DFT results

Calculations on sulfur tetrafluoride in P2/c with r²SCAN+rVV10 yield a calculated band gap of 5.23 eV. With hybrid DFT (HSE06), we obtain for Cu2SiO3 in Cmcm a calculated least direct gap of 3.40 eV, a density of 2.68 g/cm³ and an energy above competing phases of 64 meV/atom. Calculations on Mg5InAs in P4/mmm with r²SCAN+rVV10 yield a formation energy of -0.19 eV/atom. With DFT (r2SCAN), we obtain for InCrO3 in R-3 (temperature: 300) (remark: without scattering by spins) a lattice thermal conductivity in its best direction at 300 K by the Boltzmann equation in r2SCAN of 16.12 W/(m K), a mean lattice thermal conductivity with one isotope of each element at 300 K by the Boltzmann equation in r2SCAN of 15.37 W/(m K), a lattice thermal conductivity along a at 300 K by the Boltzmann equation in r2SCAN of 14.95 W/(m K), a lattice thermal conductivity along b at 300 K by the Boltzmann equation in r2SCAN of 14.95 W/(m K) and a lattice thermal conductivity along c at 300 K by the Boltzmann equation in r2SCAN of 16.12 W/(m K). Calculations on CdBaOS in Cmcm with DFT (r2SCAN) yield a volume of 21.8 Å³/atom. With DFT (r2SCAN), we obtain for the hafnium niobium sulfide HfNb2S9 in P21/m a ratio of the second-greatest to the greatest of the three principal plasma energies of 0.33, a share of sunlight that a flat surface absorbs of 57 %, a transmittance of daylight through a film 10 nm thick of 57 %, a plasmonic quality −ε1/ε2 at 633 nm of 0.00, a reflectance at 633 nm of 41 % and a contrast of the reflectance between polarisations at 633 nm of 35 points. Calculations on the cesium bismuth indium chloride CsBiInCl6 in F-43m with DFT (r2SCAN) yield a root-mean-square Fermi velocity of 6.21 10⁵ m/s, a plasma frequency along a of 2.56 eV, a plasma frequency along b of 2.56 eV and a plasma frequency along c of 2.56 eV. With r²SCAN+rVV10, we obtain for the (210) facet of bismuth platinum selenide BiPtSe in P213 a surface energy of 0.76 J/m2. Calculations on the zirconium molybdenum germanide Zr4MoGe3 in P-31m (spin-orbit: if heavy) with DFT (r2SCAN) yield a phonon-limited resistivity at 300 K along the best direction in r2SCAN, with any correction for spin-orbit coupling of 70.59 μΩ cm, a ratio of the highest to the lowest resistivity by direction in r2SCAN, with any correction for spin-orbit coupling of 1.96, a phonon-limited resistivity at 77 K by Ziman's formula in r2SCAN, with any correction for spin-orbit coupling of 15.79 μΩ cm, a rise of the phonon-limited resistivity with temperature at 300 K in r2SCAN, with any correction for spin-orbit coupling of 0.364 % per K, a Drude lifetime of the electrons at 300 K in r2SCAN, with any correction for spin-orbit coupling of 10.5 fs and a plasma energy in r2SCAN, with any correction for spin-orbit coupling of 2.11 eV. With DFT (PBEsol), we obtain for Hf2IrAl3 in P63/mmc a formation energy of -0.70 eV/atom. Calculations on calcite-type scandium borate in R-3c (temperature: 300) with Boltzmann equation in r²SCAN yield a mean lattice thermal conductivity at 300 K by the Boltzmann equation in r2SCAN of 17.91 W/(m K), a lattice thermal conductivity in r2SCAN at 300 K in the worst direction of 17.1 W/(m K), a ratio of the best direction's lattice thermal conductivity to the worst's at 300 K by the Boltzmann equation in r2SCAN of 1.07, a mean width of the phonons, as a share of their frequency, at 300 K by the Boltzmann equation in r2SCAN of 1.09 % and a share of the lattice thermal conductivity that is tunnelling between modes at 300 K by the Boltzmann equation in r2SCAN of 2.30 %. As measured, it has a thermal conductivity of 23 W/(m K) (along c, 300 K, absolute steady-state longitudinal heat flow). Calculations on VF2 in P-3m1 (temperature: 300) with Boltzmann equation in the hybrid HSE06+D3 yield a mean width of the phonons, as a share of their frequency, at 300 K by the Boltzmann equation in HSE06 of 0.92 % and a share of the lattice thermal conductivity that is tunnelling between modes at 300 K by the Boltzmann equation in HSE06 of 0.49 %.